1. monoclinic Mg3CdZn2O6 (Cm, No. 8), (001) plane strained biaxially by -2%: DFT-PBEsol calculated Eg^dir 1.379 eV
2. tetragonal Na3VO4 (I-42m, No. 121), (001) plane strained biaxially by +1.6%: DFT-PBE (remark: without LO-TO splitting) highest Γ-point phonon frequency 800 cm-1
3. TaWMo2N4 (P3m1), -1.5% uniaxial strain along [0001], other dimensions held: DFT-PBE DOS near EF (about ±0.2 eV) 0.342 states/eV per atom
4. cubic CsPbF3 (Pm-3m), +0.5% uniaxial strain along [001]: CHGNet 0.3.0+D3(BJ) (machine-learned potential) elastic strain energy 0.139 meV atom⁻¹, longitudinal stress in uniaxial tension (+) or compression (−) 0.352 GPa
5. Ga4P2AsSb (Cm): MACE-MPA-0 (machine-learned potential) formation energy from the elements -0.3 eV/atom
6. PdCo3GeSi3 (R3), +2% biaxial strain in the (0001) plane: PET-MAD-S 1.6 (machine-learned potential) elastic strain energy 6.517 meV atom⁻¹, mean in-plane normal stress in the tension-positive convention 4.399 GPa
7. TiS2, sheet: DFT-PBE (remark: doubtful: the smearing may have much effect on the result) average in-plane Young's modulus Y2D 68.04 N/m
8. Al4PAs2Sb (Amm2): DFT-PBE a-axis length 4.099 Å, cell length b 8.208 Å, cell length c 11.59 Å, mass per unit volume 3.496 g/cm3, mean distance to the closest neighbouring atom 2.463 Å
9. HfZrSi2O8 (I-4m2), +1% uniaxial strain along [001]: HSE06@PBE calculated Eg^dir 7.193 eV
10. Ga4PAs2Sb (Amm2), -1% uniaxial strain along [010]: PET-MAD-S 1.6 (machine-learned potential) volume per atom 24 Å³/atom
11. Y2Ru2GeSi (Pmn21): DFT-PBE DOS near EF (about ±0.4 eV) 0.680 states/eV per atom
12. hexagonal InAlSe3 (P63/mmc, No. 194): PET-OMat-S (machine-learned potential) arithmetic mean of the Voigt and Reuss shear moduli 20.49 GPa, E_VRH 55.16 GPa, elastic modulus C11 82.07 GPa, elastic modulus C12 61.41 GPa, elastic modulus C13 35.30 GPa, elastic modulus C33 109.3 GPa
13. monoclinic Ni3Sn2In2 (C2/m, No. 12): optB88-vdW DOS near EF (about ±0.2 eV) 0.484 states/eV per atom
14. orthorhombic ordered Sn0.5Ge0.5O2 (Cmmm, No. 65), ε_[100] = +0.8%, uniaxial: DFT-PBE calculated Eg^dir 0.582 eV
15. BSCCO-2212 (Bi2Sr2CaCu2O8) (I4/mmm, No. 139): PBE+D3(BJ) volume per atom 14 Å³/atom
16. cubic CaSi (F-43m, No. 216): DFT-PBE formation energy from the elements 0.8 eV/atom [lab value: CaSi (Cmcm): formation enthalpy = -99.2 kJ/mol (give or take 0.023, at 298 K, from vapour pressures by Knudsen effusion)]